Computed values

* FeSi (space group P63/mmc), started as NiAs type: r²SCAN density of electronic states g(E) within roughly 0.2 eV on either side of the Fermi level 0.871 states/eV per atom, mean magnitude of the group velocity on the Fermi surface 3.857 10⁵ m/s
* ordered GeS0.5Te0.5 (space group P4/mmm, tetragonal): GGA-PBE E_f -0.05 eV/atom
* ordered Sn1.5Ge1.5As4 (space group R-3m, rhombohedral): MACE-MPA-0 (machine-learned potential) volume 25.4 Å³ per atom
* LaY5O9 (space group Cm, monoclinic), -0.8% (001) biaxial strain: GGA-PBE volume 14.3 Å³ per atom
* ordered Sn0.25Si0.25Ge0.5 (space group P3m1, trigonal): PBE+SOC density of electronic states g(E) within roughly 0.2 eV on either side of the Fermi level 0.087 states/eV per atom
* Na2MnVF7 (space group Imma, orthorhombic): PBE+U largest local magnetic moment (spin contribution) 4.670 μ_B
* ZrRu3Si2Ge2 (space group Pm, monoclinic): GGA-PBE density of electronic states g(E) within roughly 0.2 eV on either side of the Fermi level 0.468 states/eV per atom
* ordered Zr0.25Ti0.75O2 (space group P2/m, monoclinic), -2% (010) biaxial strain: GGA-PBEsol (remark: without LO-TO splitting) maximum zone-center phonon frequency (no LO-TO splitting) 826 1/cm
* ZrSn3S8 (space group R-3m): MACE-MPA-0 (machine-learned potential) volume 24.2 Å³ per atom
* CoNiCu2 (space group Imm2, orthorhombic), [001] axis strained by +3%, remaining dimensions unchanged: GGA-PBEsol calculated band gap 0.00 eV
* GdTiGe (space group I4/mmm), -1% biaxial strain in the (001) plane: GGA-PBEsol unit-cell edge length a 3.962 Å, c lattice constant 15.57 Å, mass per unit volume 7.546 g/cm³, average distance from each atom to its closest neighbor 2.791 Å, shortest bond length from Gd to its first coordination sphere 2.939 Å, first-shell Gd bond distance (max.) 3.620 Å [experiment: unstrained GdTiGe (I4/mmm): a = 4.046, c = 15.378 Å (powder X-ray diffraction)]
* PtCu3 (space group Pm-3m): GGA-PBE density of electronic states g(E) within roughly 0.2 eV on either side of the Fermi level 0.444 states/eV per atom
* GaHO2, nanosheet: PBEsol+D4 IP 5.74 eV
* ordered Mg0.5Zn0.5Si0.5Ge0.5O3 (space group R3, rhombohedral), -3% (0001) biaxial strain: GGA-PBEsol m_e* 0.33 m_0
* HfNb2V3N6 (space group P3m1, trigonal): GGA-PBE unit-cell edge length a 2.919 Å, c lattice constant 16.04 Å, mass per unit volume 8.432 g/cm³, average distance from each atom to its closest neighbor 2.136 Å, shortest bond length from Hf to its first coordination sphere 2.220 Å, first-shell Hf bond distance (max.) 2.235 Å
* ordered In0.5Al0.5P0.5As0.5 (space group Pmm2, orthorhombic), [001] axis strained uniaxially by +0.5%: PET-OMAD-S (machine-learned potential) energy relative to the unstrained structure 0.102 meV per atom, axial stress under uniaxial loading (tensile positive) 0.280 GPa
* rhombohedral perovskite potassium niobate: optB88-vdW lowest zone-center optical phonon frequency (negative if imaginary) 180.2 1/cm
* ordered Ta0.5Nb0.5Ru3 (space group P4/mmm, tetragonal), +1.6% (001) biaxial strain: DFT-LDA out-of-plane strain normal to (001) -1.790 %
* NbAg (space group P4/mmm, tetragonal), +3% (001) biaxial strain: GGA-PBEsol density of electronic states g(E) within roughly 0.2 eV on either side of the Fermi level 0.963 states/eV per atom, mean magnitude of the group velocity on the Fermi surface 5.220 10⁵ m/s, energy relative to the unstrained structure 13.65 meV per atom, ⟨σ_∥⟩ (tension positive) 3.935 GPa
* Hf3Zr3O2 (space group C2), +2% biaxial strain in the (001) plane: r²SCAN density of electronic states g(E) within roughly 0.2 eV on either side of the Fermi level 0.572 states/eV per atom
* ordered In0.5Ga0.25Al0.25As (space group Pmm2, orthorhombic): HSE calculated min. direct gap 1.133 eV
* ordered HgS0.25Se0.75 (space group Cm, monoclinic): Stillinger-Weber (force field) lowest zone-center optical phonon frequency (negative if imaginary) 47.09 1/cm
* Ca2TiRuO6 (space group I4/m): GGA-PBEsol E_f -2.56 eV/atom
* BaCoF4 (space group Cmc21, orthorhombic), +0.5% (001) biaxial strain: DFT-LDA net magnetization 0.50 μB/atom